| crystal | space group | system | method | remark | theoretical energy band gap [eV] | experiment |
|---|---|---|---|---|---|---|
| PdRu3Si3Zr2 | Amm2 | - | r2SCAN | - | 0.00 | - |
| As2LaLi3 | P-3m1 | (10-10) slab, 18.7 Å thick film | PBEsol | - | 0.25 | - |
| Mo2Ta3W2 | P-1 | - | r2SCAN+rVV10 | - | 0.00 | - |
| cobalt diselenide | C2/m | - | HSE06 | - | 0.00 | CoSe2 (phase not stated): band gap = 0 eV (a metal, no gap) |
| Ag3AuY2 | P4mm | - | SOGGA | - | 0.00 | - |
| GeHf2O8Si | I-4m2 | - | HSE06@PBE | - | 6.84 | - |
| F6FeLa | Fm-3m | (001) slab, 12.8 Å thick film | HSE06 | - | 4.20 | - |
| IrPtSi2Zr2 | Pmn21 | - | MS0 | - | 0.00 | - |
| Ti2Se | C2/m | (001) surface, 9.1 Å film | HSE06 | - | 0.00 | - |
| MoS2Se2Ta | P2/m | - | rev-vdW-DF2 | - | 0.00 | - |
| NaCoF3 | Pnma | (100) surface, 5.6 Å film | HSE06 | not the ground state | 4.62 | - |
| Ba3LaS4 | P2/c | - | HSE06 | - | 0.00 | - |
| Ca2Cu2Ga | C2/c | (010) slab, 8.3 Å thick film | HSE06 | - | 0.00 | - |
| Cd2MgSe3 | Cc | - | r2SCAN+rVV10 | - | 1.67 | - |
| FeSi | Pm-3m | (110) surface, 17.4 Å film | r2SCAN | - | 0.00 | bulk FeSi (P213): band gap = 0.06 eV (electrical transport) |
| AlAsGaSb | R3m | (11-20) slab, 6.3 Å thick film | HSE03 | - | 0.58 | - |
| CdMg2S2Se | Cmc21 | - | SCAN0 | - | 4.39 | - |
| Al4CoCuRu2 | - | film, in (110) orientation,, ≈8-Å-thick layer | optPBE-vdW | - | 0.00 | - |
| N2OTaY | Ima2 | - | r2SCAN | - | 1.38 | N2OTaY (alloy, Pnma): band gap = 2.1 eV (diffuse reflectance) |
| Co2CuHf3 | P4/mmm | (110) slab, 4.4 Å thick film | HSE06 | - | 0.00 | - |
| ruthenium monoboride | P63/mmc | (10-10) slab, 4.9 Å thick film | HSE06 | - | 0.00 | - |
| Fr2NbSeBr5 | I4mm | (100) surface, 15.1 Å film | HSE12 | - | 2.78 | - |
| Fe4NiPd2Pt2 | C2/m | (100) slab, 21.5 Å thick film | HSE06 | - | 0.00 | - |
| HfNi5Sc4 | P4/mmm | - | SOGGA | - | 0.00 | - |
| S7SeTa2W2 | Cm | - | HISS | doubtful | 0.21 | - |
| Y6Al2N | Fm-3m | - | TM | - | 0.00 | - |
| perovskite GaLuO3 | - | - | HISS | - | 6.79 | - |
| AlLaO | P4/nmm | - | vdW-DF-C09 | - | 0.00 | - |
| Lu2O5Zr | - | film, in (001) orientation,, ca. 11 Å thick, in the ordered crystal's own setting, outermost Lu sites occupied by La | HSE06 | - | 3.05 | - |
| CaIrYZn | C2 | - | HSEsol+SOC | - | 0.00 | - |
| As2Rb3 | C2/c | (110) slab, 18.9 Å thick film | HSE06 | - | 0.00 | - |
| ZrNi5B2 | Immm | - | r2SCAN | - | 0.00 | - |